Computed values

Formula, Space group, System, Method, Remark, Result, experiment
Ag2PbGeS4, Aem2, -, RPBE, -, N(E) within ~0.4 eV of EF 0.122 states/eV per atom, -
CsLiTeO4, I-4, -, DFT (PBE), -, lattice constant a 6.034 angstrom; lattice parameter c 8.212 angstrom; D_calc 3.682 g/cc; average distance from each atom to its closest neighbor 2.047 angstrom; separation of the closest pair of atoms 1.845 angstrom, -
InGa2As3, Pm, "neutral Ga-on-As antisite defect (Ga_As) (site 3 of 6), 24-atom host supercell, chemical potentials taken from the elemental phases", DFT (PBEsol), doubtful, formation enthalpy 1.4 eV, -
Mn6FeCu, Pm-3, "Hf substituting for Mn, 16.7% Hf", DFT (PBE), doubtful, relative change in volume per atom 13.47 %, -
Nb, -, -, r2SCAN meta-GGA, -, volume per atom 18 Å³ per atom, volume 18.07 Å³/atom (diffraction)
ScAlO3, R3c, -, DFT (PBE), -, incompressibility 179 GPa, "ScAlO3 (orthorhombic perovskite, Pnma): bulk modulus 232 GPa (298 K)"
CSi3, R3m, "neutral vacant Si site (Va_Si) (next to 4 Si), 28 atoms per supercell", DFT (PBE), doubtful, N(E) within ~0.4 eV of EF 0.170 states/eV per atom, -
Pb2AlNbO6, Pm, "neutral Nb-on-Pb antisite defect (Nb_Pb), 30 atoms per supercell", r2SCAN meta-GGA, -, average outward breathing displacement of the defect's nearest neighbours -0.034 angstrom; displacement d_max of the most displaced host atom 0.432 angstrom, -